As measured, FeTe2 (Pnnm) has a band gap of 0.35 eV (electrical transport).
Q: What does AM05 give for marcasite iron ditelluride?
A: The computed energy band gap is 0.0 eV.

Task: estimate the PET-OMAD-S (machine-learned potential) result for ordered Ga₀.₅Al₀.₅Sb (space group Cm) (+3.6% uniaxial strain along [100]).
Answer: V/N 29 A^3/atom

Task: estimate the PET-OMat-S+D3(BJ) (machine-learned potential) result for the vanadium tantalum oxide VTaO₄ (space group R3̄m).
Answer: V/N 10 A^3/atom

Task: estimate the GGA-PBEsol result for GaAl₇As₄Sb₄ (space group Cm) (-1.5% biaxial strain in the (100) plane).
Answer: unit-cell parameter a 28.56 Å, b 4.116 Å, c-axis length 7.114 Å, mass per unit volume 4.284 g cm⁻³, mean NN distance 2.495 Å and minimum first-shell coordination distance d_min of As 2.440 Å

Task: estimate the mBJ result for β-K2CO3 (space group C2/c) (remark: doubtful).
Answer: m_e* 2.44 m_0

Measurements on P (orthorhombic A17 black phosphorus, Cmce) at ambient pressure find a highest zone-centre phonon of 467 cm⁻¹ (Raman).
Q: What does DFT-LDA give for P (space group Cmce) (at 1 GPa) (remark: without LO-TO splitting)?
A: The ω_max(Γ) is 452 cm-1.

Task: estimate the r²SCAN result for the cobalt cadmium chromium oxide CoCdCr₄O₈ (space group F4̄3m) (remark: not the ground state).
Answer: net magnetic moment μ 1.1 Bohr magnetons per atom

Task: estimate the PBEsol+D3 result for a 2D slab of cadmium(II) chloride.
Answer: E_vac − E_VBM 7.9 eV